When BaSm2PtO5 (P4/mbm) (temperature: 300) is calculated with DFT-r2SCAN, the lattice thermal conductivity along c at 300 K by the Boltzmann equation in r2SCAN is 3.67 W/(m K).
When monoclinic aluminum orthotantalate (AlTaO4) (C2/m) is calculated with DFT-r2SCAN, the density is 6.41 g/cm³, the energy above competing phases is 7 meV/atom and the cohesive energy is 7.02 eV/atom. When AlTaO4 (alumotantite, Pbcn) is measured, the density is 7.47 g/cm³.
When cubic Laves phase HfMo2 is calculated with G0W0@r2SCAN, the lifetime of electrons at 2 eV by G0W0 is 11.1 fs, the inelastic mean free path of electrons at 2 eV by G0W0 is 3.5 nm, the inelastic mean free path of electrons at 5 eV by G0W0 is 0.6 nm, the lifetime of holes at 2 eV by G0W0 is 6.9 fs and the inelastic mean free path of holes at 2 eV by G0W0 is 2.0 nm.
When ZnCrSe2 (P-4m2) is calculated with HSEsol, the density is 4.99 g/cm³ and the energy above competing phases is 178 meV/atom.
When hexagonal yttrium disilicide is calculated with rev-vdW-DF2, the energy of formation is -0.5 eV per atom.
We ran DFT-r2SCAN on the (010) surface of orthorhombic HfO3Rb2 (Pnma) and found that its surface energy is 0.2 J/m².
We ran DFT-r2SCAN on orthorhombic zirconium orthogermanate (ZrGeO4) (Cmmm) and found that its bulk modulus is 229 GPa. Measurements on ZrGeO4 (I41/a) find a bulk modulus of 238 GPa (high-pressure angle-dispersive powder X-ray diffraction).
We ran strained cells' stresses (r2SCAN+rVV10) on Cu2CdP8 (P1) and found that its longitudinal modulus, as AMSET was given it is 133 GPa.
When LiLuMg18Se16S4 (P3m1) is calculated with r2SCAN+rVV10, the net moment is 0.0 μB per atom.
We ran r2SCAN+rVV10 on tetragonal Ag2GeTe4Zn (I-4) and found that its volume is 30 Å³ per atom.
We ran DFT-r2SCAN on Sr2Bi2ZnTi3O12 (Cmm2) and found that its energy of formation is -2.7 eV per atom.
When the (210) surface of orthorhombic MgO4Zn3 (Pmn21) is calculated with DFT-r2SCAN, the surface energy is 1.2 J/m².
We ran Boltzmann equation in r2SCAN on stannite Cu2SiTe4Zn (temperature: 300) and found that its mean lattice thermal conductivity at 300 K by the Boltzmann equation in r2SCAN is 8.60 W/(m K), its lattice thermal conductivity in its worst direction at 300 K by the Boltzmann equation in r2SCAN is 7.34 W/(m K), its ratio of the best direction's lattice thermal conductivity to the worst's at 300 K by the Boltzmann equation in r2SCAN is 1.26, its mean width of the phonons, as a share of their frequency, at 300 K by the Boltzmann equation in r2SCAN is 1.01 % and its share of the lattice thermal conductivity that is tunnelling between modes at 300 K by the Boltzmann equation in r2SCAN is 1.03 %.
When the (111) surface of orthorhombic BaPd4Sb3 (Cmcm) is calculated with DFT-r2SCAN (remark: perhaps lowered by a distortion), the surface energy is 0.7 J/m².
When InGa3N4 (P-43m) (temperature: 300) is calculated with Boltzmann equation in PET-MAD, on a structure that the potential relaxed and DFT didn't, the mean lattice thermal conductivity at 300 K by the Boltzmann equation in a learned potential is 93.00 W/(m K), the lattice thermal conductivity in its best direction at 300 K by the Boltzmann equation in a learned potential is 93.00 W/(m K), the lattice thermal conductivity in its worst direction at 300 K by the Boltzmann equation in a learned potential is 93.00 W/(m K), the ratio of the best direction's lattice thermal conductivity to the worst's at 300 K by the Boltzmann equation in a learned potential is 1.00, the mean lattice thermal conductivity with one isotope of each element at 300 K by the Boltzmann equation in a learned potential is 105.20 W/(m K) and the mean width of the phonons, as a share of their frequency, at 300 K by the Boltzmann equation in a learned potential is 0.20 %. Experiment gives In0.25Ga0.75N (alloy, P63mc) a thermal conductivity of 2.8 W/(m K) (film, 608 nm, 295 K, time-domain thermoreflectance).
We ran r2SCAN+U on monoclinic Co4Mn5O10 (Cc) and found that its largest atomic moment is 4.04 μB, its magnetisation is 0.10 T and its lead of parallel spins over the best other order is -82 meV per magnetic atom.